Hg2Zn2SeTe3 (11-20) surface (P3m1), 8.7 Å thick film by HSEsol -> calculated Eg 1.8 eV
In2AlGa3N2As4 (P1) by PET-OMat-S (machine-learned potential) -> volume per atom 21 Å^3/atom
Sc4InBiN2 (scandium indium bismuth nitride) (P-6m2), neutral Bi vacancy (V_Bi), supercell size: 32 atoms by HSE06 -> electronic density of states near the Fermi level (within about 0.4 eV) 0.398 states/eV per atom
HfNbSn2S8 (hafnium niobium tin sulfide), atomically thin sheet by HSE06 -> work function 5.7 eV
Mg2La3Pt2AuIn (0 1 0) surface (Amm2), 19.7 Å thick film by v2-sregTM -> electronic density of states near the Fermi level (within about 0.2 eV) 0.778 states/eV per atom
ZrFe4Si2 (zirconium iron silicide) (P42/mnm), (1 0 0) surface plane, 6.8 Å thick film by PBEsol -> net magnetization 0.7 μB/atom
PdAu4In intermetallic, (100)-oriented film, roughly 9 angstroms thick, using the ordered phase's crystallographic axes by HSE06 -> calculated Eg 0.0 eV
L12 FeNi3 (Pm-3m) by r²SCAN -> volume per atom 11 Å^3/atom [experimental value: volume = 11.14 Å³/atom (diffraction)]